[DFT (PBEsol)] orthorhombic MgSiN₂: strong optical absorption onset E_onset at 10 μm⁻¹ = 5.255 eV, 589 nm reflectivity = 13.88 %, refractive index at 589 nm = 2.187, imaginary part of the refractive index at 589 nm = 0.000, refractive index at 193 nm = 2.928, imaginary part of the refractive index at 193 nm = 0.988
[DFT (r2SCAN)] AgHg2GaTe4 in I-42m, -2.25% biaxial strain in the (001) plane, other dimensions held: mean distance to the closest neighbouring atom = 2.677 Å, shortest Ag–neighbor distance in the first coordination shell = 2.744 Å, longest Ag–neighbour distance in the first coordination sphere = 2.744 Å
[MACE-MPA-0 (machine-learned potential)] Ni3Si in Fm-3m, on the lattice of Fe3Si: elastic modulus C11 = 146.4 GPa, elastic modulus C12 = 178.8 GPa, elastic modulus C44 = 93.37 GPa
[DFT (r2SCAN)] BaAgCrTe₃ in No. 11, spins ferromagnetic: volume per atom = 29.5 Å3/atom
[DFT (r2SCAN)] Ag₄Au₅Mn in No. 10 (remark: not the ground state): average DOS within approximately ±0.2 eV of the Fermi level = 0.278 states/eV per atom, spin polarisation of the electronic states near the Fermi level = -13.55 %, largest on-site spin moment = 4.340 Bohr magnetons
[PET-MAD-S 1.6 (machine-learned potential)] MgBeCd₂Te₄ in No. 156 (remark: without LO-TO splitting): highest-frequency Γ mode without LO–TO splitting = 462 cm⁻¹
[optB88-vdW] Ti2GeSiO8 in I-4: calculated VBM–CBM gap = 2.58 eV
[hybrid DFT (HSE06)] ZnBi₂O₄ in No. 12: average distance from the Zn site to its 6 nearest neighbors = 2.414 Å
[r2SCAN+SOC] Y₄Al₅Zn in No. 38, +1% uniaxial strain along [100], other dimensions held: average DOS within approximately ±0.2 eV of the Fermi level = 0.723 states/eV per atom
[PBE0] La4Ti3O12 in R-3: calculated VBM–CBM gap = 5.36 eV; vs lab value: optical gap 3.9 eV (at an unstated temperature, from a diffuse-reflectance Tauc plot, on a powder)
[GLLB-SC] S in No. 15, -0.75% biaxial strain in the (100) plane: calculated VBM–CBM gap = 3.54 eV; vs lab value: unstrained S (Fddd): band gap 2.5 eV
[DFT (r2SCAN)] D0a TiCu₃: average DOS within approximately ±0.4 eV of the Fermi level = 0.562 states/eV per atom